Computed values

HSE06 predicts that Au2CuSn in R3m has a θ_D^el of 107.3 K.
HSE06 predicts that ordered Cs₀.₂₅K₀.₂₅Rb₀.₅MgAs in I4mm, No. 107 has a calculated band-gap energy of 1.76 eV.
HSE06 gives Cd₂Zn₅O₇ in R3m, No. 160 a calculated band-gap energy of 1.33 eV.
r2SCAN predicts that AuCd-type MoPt (+1% uniaxial deformation along [001], cell otherwise fixed) (remark: without LO-TO splitting) has an ω_max(Γ) of 215 cm⁻¹.
PBEsol predicts that ordered Ba₀.₅Ca₀.₅S in R3̄m, No. 166 has an E_f of -2.14 eV atom⁻¹.
r2SCAN+SOC gives ScAu₂Cd in Fm3̄m, No. 225 an electronic DOS in a window of about ±0.2 eV centered on the Fermi energy of 0.466 states/eV per atom.
TM predicts that In₂AlP₂As in P3m1, No. 156 (biaxially strained by -4.5% in the (0001) plane, cell otherwise fixed) has an energy relative to the unstrained structure of 58.51 meV per atom and a mean in-plane stress σ_∥ (positive = tensile) of -9.328 GPa.
In the lab, LiRbS (P4/nmm) shows a volume of 23.67 Å³/atom (diffraction). PBEsol+D3 predicts that LiRbS in P4₂/mmc, No. 131 has a volume of 28.6 Å³/atom.
In the lab, Ga2O3 (C2/m) shows a = 4.982, c = 13.433 Å (298 K, on the paper's own axes) and a density of 5.95 g/cm³ (β). PBEsol predicts that monoclinic Ga₂O₃ has a unit-cell parameter a of 12.28 Å, a b-axis length of 3.047 Å, a c lattice constant of 5.810 Å, a density ρ of 5.895 g/cm3, an average nearest-neighbor distance of 1.867 Å and an interaxial angle β in the conventional cell of 103.7 deg.
M06-HF predicts that AlSiCN in P3m1 has a calculated smallest direct gap of 10.68 eV.
HSE06 gives Ti₆ZnSn in Pm3̄, No. 200 a volume of 16.9 Å³/atom.
r2SCAN gives Mg₂Y in Fd3̄m, No. 227 an EPC constant λ of 0.461 and an electron mean free path λ (300 K) of 3.788 nm.
HSEsol predicts that CoPSe in P2₁3, No. 198 has a volume of 13.9 Å³/atom.
PBEsol predicts that BaLaO₂Cl in P4mm, No. 99 has an effective mass of electrons of 0.53 mₑ.
Experiment gives ScPdGe (P-62m) a band gap of 0 eV (a metal, no gap). HSE03 predicts that ScPdGe in P6̄2m, No. 189 has a calculated band-gap energy of 0.00 eV.
In the lab, unstrained WS2 (3R, R3m) shows an optical gap of 2.07 eV. MS0 gives 3R-WS₂ ([11̄00]–[112̄0] shear strain: +3%) a calculated band-gap energy of 1.20 eV.